Within DFT-PBEsol, polar orthorhombic (Pca21) Hf0.5Zr0.5O2 with Mg on 3.12% of the cation sites and compensating vacancies on 1.56% of the O sites ((111) film at 0% biaxial strain, one quasi-random Zr16Hf15MgO63 cell) (remark: not checked against measurements) is found to have an a lattice parameter of 5.235 Å, a b-axis length of 5.041 Å and a c-axis lattice constant of 5.065 Å.

Within DFT (LDA), layered hexagonal (held flat) GaN with Zn on 12.5% of the cation sites and compensating vacancies on 4.17% of the N sites (stress-free, one quasi-random Ga42Zn6N46 cell) (remark: not checked against measurements) is found to have an a lattice parameter of 3.307 Å and a c-axis lattice constant of 4.614 Å.

Within hybrid DFT (HSE06), lanthanum-doped wurtzite Zn<sub>0.67</sub>Mg<sub>0.33</sub>O (12.5% of the cation sites) with 6.25% compensating cation vacancies (zero pressure, one Zn<sub>23</sub>Mg<sub>16</sub>La<sub>6</sub>O<sub>48</sub> SQS) (remark: not checked against measurements) is found to have an a lattice parameter of 3.347 Å and a c-axis lattice constant of 5.165 Å.

polar o-HfO<sub>2</sub> with 12.5% of the cations replaced by B and 3.12% of the O sites left vacant as compensation (zero pressure, one Hf<sub>28</sub>B<sub>4</sub>O<sub>62</sub> SQS) was studied in DFT (r2SCAN) (remark: not checked against measurements), where its a lattice parameter equals 5.232 Å, its b-axis length equals 5.093 Å and its c-axis lattice constant equals 5.005 Å.

Zn/Hf co-doped rocksalt GaN with 25% Zn and 25% Hf on the cation sites (zero pressure, one Ga<sub>24</sub>Zn<sub>12</sub>Hf<sub>12</sub>N<sub>48</sub> SQS) was studied in DFT (LDA) (remark: not checked against measurements), where its a lattice parameter equals 4.311 Å.

wurtzite Al<sub>0.83</sub>Sc<sub>0.17</sub>N with 33.3% Ga on the cation sublattice (zero pressure, one Al<sub>24</sub>Ga<sub>16</sub>Sc<sub>8</sub>N<sub>48</sub> SQS) was studied in hybrid DFT (HSE06) (remark: not checked against measurements), where its a lattice parameter equals 3.202 Å and its c-axis lattice constant equals 5.091 Å.

Within DFT-PBEsol, wurtzite AlN with 16.7% Sc on the cation sublattice ((0001) film, 0% epitaxial strain, one Al<sub>40</sub>Sc<sub>8</sub>N<sub>48</sub> SQS supercell) (remark: not checked against measurements) is found to have an a lattice parameter of 3.187 Å and a c-axis lattice constant of 4.996 Å.

anatase TiO2 with 1 Sc for Ti and 1 V for Ti in 8 formula units (lowest arrangement found, stress-free, space group P-42m, the ideal anatase cell's axes a ≤ b) was studied in r²SCAN+rVV10 (remark: not checked against measurements), where its unit cell parameter a equals 3.771 Å, its cell length b equals 3.771 Å, its c lattice parameter equals 9.653 Å and its volume per formula unit equals 34.32 Å^3.

zinc blende Al0.67Sc0.33N with Y on 16.7% of the cation sites (stress-free, one quasi-random Al24Sc16Y8N48 cell) was studied in DFT (r2SCAN) (remark: not checked against measurements), where its a lattice parameter equals 4.682 Å.

wurtzite AlN with 4.17% Sb on the cation sublattice (zero pressure, one Al<sub>46</sub>Sb<sub>2</sub>N<sub>48</sub> SQS) was studied in DFT (LDA) (remark: not checked against measurements), where its a lattice parameter equals 3.103 Å and its c-axis lattice constant equals 5.014 Å.

In experiments on Ti2Cu (I4/mmm), a = 2.943 Å (MoSi2 type). Ti2Cu (space group I4/mmm) was studied in RPBE, where its unit-cell parameter a equals 2.964 Å and its c lattice constant equals 10.880 Å.

In experiments on ScS (Fm-3m), a = 5.172 Å (300 K, powder X-ray diffraction). Within DFT (r2SCAN), rock-salt ScS (space group Fm-3m) is found to have a unit-cell parameter a of 5.209 Å.

Within DFT-PBEsol, Zn/Hf co-substituted wurtzite AlN with cation-site fractions of 16.7% Zn and 16.7% Hf ((0001) film, -2% epitaxial strain, one Al<sub>32</sub>Zn<sub>8</sub>Hf<sub>8</sub>N<sub>48</sub> SQS supercell) (remark: not checked against measurements) is found to have an a lattice parameter of 3.154 Å and a c-axis lattice constant of 5.150 Å.

Within r²SCAN+rVV10, polar orthorhombic (Pca21) ZrO2 with La on 3.12% of the cation sites, Al on 3.12% of the cation sites and compensating vacancies on 1.56% of the O sites (stress-free, one quasi-random Zr30LaAlO63 cell) (remark: not checked against measurements) is found to have an a lattice parameter of 5.270 Å, a b-axis length of 5.047 Å and a c-axis lattice constant of 5.100 Å.

wurtzite AlN with Zn on 8.33% of the cation sites and Ti on 8.33% of the cation sites ((0001) film at -1% biaxial strain, one quasi-random Al40Zn4Ti4N48 cell) was studied in DFT (r2SCAN) (remark: not checked against measurements), where its a lattice parameter equals 3.110 Å and its c-axis lattice constant equals 5.030 Å.

Within r²SCAN+rVV10, ZrO<sub>2</sub> (Pca2₁) doped with Si at 3.12% of the cation sublattice (zero pressure, one Zr<sub>31</sub>SiO<sub>64</sub> SQS) (remark: not checked against measurements) is found to have an a lattice parameter of 5.284 Å, a b-axis length of 5.049 Å and a c-axis lattice constant of 5.070 Å.

As measured, Al3Ti (I4/mmm) has a = 3.844, c = 8.596 Å (D0_22). Within DFT-PBEsol, D022 titanium trialuminide (Al3Ti-type structure) is found to have a unit-cell parameter a of 3.8157 Å and a c lattice constant of 8.5505 Å.

Within hybrid DFT (HSE06), wurtzite GaN with Zn on 16.7% of the cation sites and Nb on 8.33% of the cation sites (stress-free, one quasi-random Ga36Zn8Nb4N48 cell) (remark: not checked against measurements) is found to have an a lattice parameter of 3.225 Å and a c-axis lattice constant of 5.209 Å.

Within DFT (LDA), B3-type Al<sub>0.83</sub>Sc<sub>0.17</sub>N with Y at 4.17% cation-site occupancy (zero pressure, one Al<sub>38</sub>Sc<sub>8</sub>Y<sub>2</sub>N<sub>48</sub> SQS) (remark: not checked against measurements) is found to have an a lattice parameter of 4.454 Å.

Within DFT (LDA), Mg/Ti co-substituted wurtzite AlN with cation-site fractions of 16.7% Mg and 16.7% Ti ((0001) film, -1% epitaxial strain, one Al<sub>32</sub>Mg<sub>8</sub>Ti<sub>8</sub>N<sub>48</sub> SQS supercell) (remark: not checked against measurements) is found to have an a lattice parameter of 3.137 Å and a c-axis lattice constant of 5.008 Å.

Within r²SCAN+rVV10, a (100)-oriented TiO<sub>2</sub>/SnO<sub>2</sub> superlattice in the rutile structure (repeat unit of 3 + 1 cation layers, cell fully relaxed in P2, parent rutile coordinate system) (remark: not checked against measurements) is found to have a unit cell parameter a of 4.633 Å, a cell length b of 4.627 Å, a c lattice parameter of 3.013 Å, a volume per formula unit of 32.29 Å^3 and a maximum deviation from 90° of the angles between lattice vectors of 0.1 degrees.

Within r²SCAN+rVV10, Sr/Sn co-substituted wurtzite GaN with cation-site fractions of 12.5% Sr and 12.5% Sn (zero pressure, one Ga<sub>36</sub>Sr<sub>6</sub>Sn<sub>6</sub>N<sub>48</sub> SQS) (remark: not checked against measurements) is found to have an a lattice parameter of 3.319 Å and a c-axis lattice constant of 5.347 Å.

Measurements on YAgSb2 (P4/nmm) find a = 4.276, c = 10.48 Å (polycrystal, quoted from Sologub et al.). YAgSb2 (space group P4/nmm) was studied in DFT (r2SCAN), where its unit-cell parameter a equals 4.285 Å and its c lattice constant equals 10.737 Å.

wurtzite GaN with 16.7% In on the cation sublattice ((0001) film, 0% epitaxial strain, one Ga<sub>40</sub>In<sub>8</sub>N<sub>48</sub> SQS supercell) was studied in DFT (LDA) (remark: not checked against measurements), where its a lattice parameter equals 3.211 Å and its c-axis lattice constant equals 5.226 Å.

Ca/Ti co-substituted wurtzite AlN with cation-site fractions of 16.7% Ca and 16.7% Ti (zero pressure, one Al<sub>32</sub>Ca<sub>8</sub>Ti<sub>8</sub>N<sub>48</sub> SQS) was studied in DFT (r2SCAN) (remark: not checked against measurements), where its a lattice parameter equals 3.254 Å and its c-axis lattice constant equals 5.110 Å.

orthorhombic RhSn<sub>2</sub> (space group Cmce, no. 64) (b < c < a) was studied in DFT (r2SCAN), where its unit-cell parameter a equals 12.288 Å, its b-axis length equals 6.325 Å and its c lattice constant equals 6.327 Å.

Within DFT (r2SCAN), polar o-ZrO<sub>2</sub> with 6.25% of the cations replaced by Gd and 1.56% of the O sites left vacant as compensation ((111) film, -1% epitaxial strain, one Zr<sub>30</sub>Gd<sub>2</sub>O<sub>63</sub> SQS supercell) (remark: not checked against measurements) is found to have an a lattice parameter of 5.264 Å, a b-axis length of 5.080 Å and a c-axis lattice constant of 5.138 Å.

Within r²SCAN+rVV10, B3-type ZnO with Be at 16.7% cation-site occupancy (zero pressure, one Zn<sub>40</sub>Be<sub>8</sub>O<sub>48</sub> SQS) (remark: not checked against measurements) is found to have an a lattice parameter of 4.407 Å.

Within DFT-PBEsol, wurtzite Al<sub>0.67</sub>Sc<sub>0.33</sub>N with 16.7% Ga on the cation sublattice ((0001) film, +2% epitaxial strain, one Al<sub>24</sub>Sc<sub>16</sub>Ga<sub>8</sub>N<sub>48</sub> SQS supercell) (remark: not checked against measurements) is found to have an a lattice parameter of 3.339 Å and a c-axis lattice constant of 4.895 Å.

rocksalt-structured AlN with substitutional Nd at a cation fraction of 8.33% (zero pressure, one Al<sub>44</sub>Nd<sub>4</sub>N<sub>48</sub> SQS) was studied in r²SCAN+rVV10 (remark: not checked against measurements), where its a lattice parameter equals 4.192 Å.

Within DFT (r2SCAN), wurtzite GaN with 8.33% Gd on the cation sublattice ((0001) film, -1% epitaxial strain, one Ga<sub>44</sub>Gd<sub>4</sub>N<sub>48</sub> SQS supercell) (remark: not checked against measurements) is found to have an a lattice parameter of 3.210 Å and a c-axis lattice constant of 5.265 Å.

Within DFT-PBEsol, perovskite-structured PbTiO<sub>3</sub> (biaxially strained (001) film, ε = +1%, Amm2 structure, pseudocubic axes a<sub>pc</sub> ≤ b<sub>pc</sub>) (remark: not checked against measurements) is found to have a unit cell parameter a of 4.031 Å, a cell length b of 4.031 Å, a c lattice parameter of 3.854 Å, a volume per formula unit of 62.61 Å^3 and an average cation–anion–cation bond angle between linked octahedra of 166.2 degrees.